At the MACE-MPA-0 (machine-learned potential) level, Hf2ZrNbN4 in Pmm2 (remark: without LO-TO splitting) shows a highest zone-center phonon frequency of 489 cm⁻¹.
At the PBEsol level, normal spinel magnesium thioindate (remark: without LO-TO splitting) shows a highest zone-center phonon frequency of 346 cm⁻¹.
At the PBEsol level, ordered Hf₀.₂₅Ti₀.₇₅O₂ in Cmmm, No. 65 (remark: without LO-TO splitting) shows a highest zone-center phonon frequency of 799 cm⁻¹.
At the LDA level, antifluorite Mg2Sn in Fm-3m (at 0.5 GPa) (remark: without LO-TO splitting) shows a highest zone-center phonon frequency of 225 cm⁻¹. In the lab, Mg2Sn (antifluorite, Fm-3m) at ambient pressure shows a highest zone-centre phonon of 221 cm⁻¹ (ceramic, 300 K, Raman spectroscopy).
According to PBEsol, ordered KCl₀.₈I₀.₂ in R3̄m, No. 166 (at a pressure of 1 GPa) (remark: without LO-TO splitting) has a highest zone-center phonon frequency of 200 cm⁻¹.
According to rVV10, silver(I) nitrite (AgNO₂) in Imm2, No. 44 (remark: without LO-TO splitting) has a highest zone-center phonon frequency of 1233 cm⁻¹.
At the PET-OMat-S (machine-learned potential) level, antiperovskite Cr₃GaN in Pm3̄m, No. 221 (remark: without LO-TO splitting) shows a highest zone-center phonon frequency of 644 cm⁻¹.
At the PET-MAD-S 1.6 (machine-learned potential) level, W2Re in Fmmm (remark: without LO-TO splitting) shows a highest zone-center phonon frequency of 178 cm⁻¹.
According to rigid-ion Morse (force field), LiNbO3-type magnesium metasilicate (uniaxial ε_[11̄00] = -2.4%, ε⊥ = 0) (remark: without LO-TO splitting) has a highest zone-center phonon frequency of 973 cm⁻¹. In experiments on unstrained MgSiO3 (R-3), the highest zone-centre phonon is 802 cm⁻¹ (powder, 293 K, Raman spectroscopy).
According to PBE, ordered AgAl₀.₅Ga₀.₅Se₂ in I4̄, No. 82 (remark: without LO-TO splitting) has a highest zone-center phonon frequency of 329 cm⁻¹.
According to MACE-MPA-0 (machine-learned potential), HfSnSi2O8 in Immm (remark: without LO-TO splitting) has a highest zone-center phonon frequency of 845 cm⁻¹.
At the CHGNet 0.3.0 (machine-learned potential) level, a sheet of Al2SeS (remark: without LO-TO splitting) shows a highest zone-center phonon frequency of 404 cm⁻¹.
At the PBEsol level, an atomically thin sheet of arsenic(III) telluride (As₂Te₃) (remark: without LO-TO splitting) shows a highest zone-center phonon frequency of 210 cm⁻¹.
According to PBE, half-Heusler AuMgSn in F4̄3m, No. 216 (at a pressure of 3 GPa) (remark: without LO-TO splitting) has a highest zone-center phonon frequency of 213 cm⁻¹.
At the PBE level, gamma′-Co₃Nb (remark: without LO-TO splitting) shows a highest zone-center phonon frequency of 254 cm⁻¹.
According to r2SCAN+D3(BJ), ordered Sc₀.₆In₀.₄N in I4/mmm, No. 139 (+1% isotropic strain within the (001) plane) (remark: without LO-TO splitting) has a highest zone-center phonon frequency of 657 cm⁻¹.
At the PBE level, LiS₃Ta in R3c, No. 161 (remark: without LO-TO splitting) shows a highest zone-center phonon frequency of 448 cm⁻¹.
At the PET-OMat-S (machine-learned potential) level, MoN₂Ti in P6₃/mmc, No. 194 (remark: without LO-TO splitting) shows a highest zone-center phonon frequency of 604 cm⁻¹.
At the r2SCAN level, Be2Ge in Fm-3m (+2.25% biaxial strain in the (110) plane) (remark: without LO-TO splitting) shows a highest zone-center phonon frequency of 369 cm⁻¹.
According to rigid-ion Morse (force field), ordered Zn₂Ge₀.₅Si₀.₅O₄ in I4̄, No. 82 (remark: without LO-TO splitting) has a highest zone-center phonon frequency of 897 cm⁻¹.
According to PBEsol, zirconium(III) nitride (ZrN) in P6₃/mmc, No. 194 ([0001] axis strained uniaxially by -1%) (remark: without LO-TO splitting) has a highest zone-center phonon frequency of 472 cm⁻¹.
At the PET-OMat-S+D3(BJ) (machine-learned potential) level, Ag₂Br₆Sn in Fm3̄m, No. 225 (remark: without LO-TO splitting) shows a highest zone-center phonon frequency of 226 cm⁻¹.
According to PBEsol, InGaPSb in R3m (on the lattice of InGaAsSb) (remark: without LO-TO splitting) has a highest zone-center phonon frequency of 308 cm⁻¹.
At the EAM (force field) level, FeNi₂Pd in Pmm2, No. 25 (remark: without LO-TO splitting) shows a highest zone-center phonon frequency of 277 cm⁻¹.